Calculated properties

Task: estimate the DFT-r2SCAN result for Zr2PbSnO6 in Pmm2.
Answer: heat of formation -2.66 eV per atom

Task: estimate the DFT-PBEsol result for InRuCe2O6 in P4/mmm (remark: doubtful).
Answer: calculated density 7.701 g/cm³, nearest-neighbor distance averaged over all atoms 2.135 Å, unit cell dimension a 5.680 Å, unit cell dimension c 3.957 Å and mean distance between the indium site and the 6 closest atoms 2.034 Å

Task: estimate the DFT (LDA) result for AlGaIn2Sb4 in R3m (-1.5% [11-20] uniaxial strain).
Answer: calculated Eg 0.00 eV

Q: What does DFT-PBE give for cubic CaZrO3 in Pm-3m (started as Pm-3m)?
A: The volume per atom is 14.2 Å3/atom.
Measurements on CaZrO3 (Pm-3m) find a volume of 12.99 Å³/atom (diffraction).

Task: estimate the DFT-PBEsol result for InFeCo2 in Fm-3m (cell parameters taken from Co2FeAl) (remark: doubtful).
Answer: N(E) within ~0.2 eV of EF 0.335 states/eV per atom and spin polarization P close to the Fermi level 17.13 %

Q: What does DFT-PBEsol give for Ga2S2Te in I41md (-3.6% biaxial strain in the (001) plane, other dimensions held)?
A: The nearest-neighbor distance averaged over all atoms is 2.347 Å, the smallest first-neighbour distance of gallium is 2.297 Å and the maximum first-shell Ga–neighbour separation r_max is 2.544 Å.

Task: estimate the DFT-r2SCAN result for ordered NiS0.5Se0.5 in R-3m.
Answer: N(E) within ~0.4 eV of EF 0.679 states/eV per atom

Task: estimate the DFT-PBE result for AlAuSb4O12 in P2/m ((010) plane strained biaxially by +0.8%).
Answer: maximum first-shell O–neighbour separation r_max 2.275 Å and perpendicular strain ε⊥ along the (010) normal -0.720 %

Task: estimate the DFT-r2SCAN result for AlTaO4 in C2/m (remark: doubtful).
Answer: average electron effective mass 1.25 mₑ

Q: What does DFT (LDA) give for ordered InTe0.5Se0.5 in Cm (Cm ordered phase, 56% dissimilar pairs) (remark: doubtful: it includes the strain energy of another functional's geometry)?
A: The energy measured from that of the Cm ordering with an unlike-pair fraction of 48% is -2.932 meV atom⁻¹.

Task: estimate the DFT-PBE result for LaCuOSe in P4/nmm.
Answer: unit cell dimension a 4.075 Å, unit cell dimension c 8.833 Å, calculated density 6.734 g/cm³, nearest-neighbor distance averaged over all atoms 2.455 Å, smallest first-neighbour distance of selenium 2.525 Å and maximum first-shell Se–neighbour separation r_max 2.525 Å
Measurements on LaCuOSe (P4/nmm) find a = 4.067, c = 8.797 Å (diffraction).

Q: What does PBE+U give for Eu2OI2 in Ibam?
A: The highest spin moment of any atom is 6.740 μ_B.